| compound | space group | system | lab value | theory | remark | result |
|---|---|---|---|---|---|---|
| CdMg2C3N6 | C2/m, monoclinic | - | - | DFT (LDA) | - | hole effective mass (harmonic mean over directions) 1.007 m_0; formation energy referenced to the R-3m phases of MgCN2 and CdCN2 4.179 meV/atom |
| HfZr2Ti3N6 | Cm | - | - | DFT-PBEsol | - | formation enthalpy -1.88 eV per atom |
| manganous sulfide | R-3m, rhombohedral | neutral interstitial H atom, 28-atom simulation cell | - | DFT (LDA) | - | calculated widest DOS gap near the Fermi level EF 0.290 eV; calculated ε(lowest unoccupied) − ε(highest occupied) 0.290 eV |
| AuSrSi3 | I4mm, tetragonal | - | a = 4.409, c = 9.947 Å | DFT-r2SCAN | - | a-axis lattice constant 4.427 Å; c-axis lattice parameter 9.910 Å |
| In2GeSiO7 | Cm, monoclinic | F substitutional on O (site 3 of 5), substitution level 1/21 | - | DFT-PBEsol | - | ΔE_sub 0.53 eV |
| ordered Hf0.375Ti0.625Si | Pm, monoclinic | - | - | SevenNet-l3i5 (machine-learned potential) | - | G_VRH 78.21 GPa; VRH-averaged elastic modulus E 199.5 GPa; Poisson's ratio (Voigt–Reuss–Hill average) 0.276 |
| ordered Sn0.5Ge0.5S2 | P3m1, trigonal | In substitutional on Sn, substitution level 1/4 | - | DFT-HSE06 | - | calculated widest DOS gap near the Fermi level EF 0.787 eV; calculated ε(lowest unoccupied) − ε(highest occupied) 0.000 eV; total spin moment ms of the cell 1 Bohr magnetons; maximum atom-resolved spin moment 0.120 Bohr magnetons |
| nickel monophosphide | Pbca, orthorhombic | (0 1 0) slab, 10.3 Å thick | - | DFT-PBE | doubtful: it includes the strain energy of another functional's geometry | E_surf 0.87 J/m^2 |
| L12 SnMg3 | - | (1 1 1) slab, 12.8 Å thick | - | revPBE+D3(BJ) | doubtful | density of states within about 0.2 eV of the Fermi energy 0.315 states/eV per atom |
| NbTiSi4 | F222, orthorhombic | Zn substitutional on Si (14-fold site), dopant: Zn, 6.25% | - | DFT-PBE | - | density of states within about 0.4 eV of the Fermi energy 0.283 states/eV per atom |
| AgSbBr4 | P2/m, monoclinic | - | - | PBE0@PBE | - | calculated band-gap energy 3.35 eV |
| 3R-MoSSe | R3m, rhombohedral | atomically thin sheet, 1 ML | MoSSe (Janus 1H monolayer, P3m1): optical gap = 1.75 eV (monolayer, 77 K, photoluminescence) | DFT (LDA) | - | calculated band-gap energy 1.68 eV |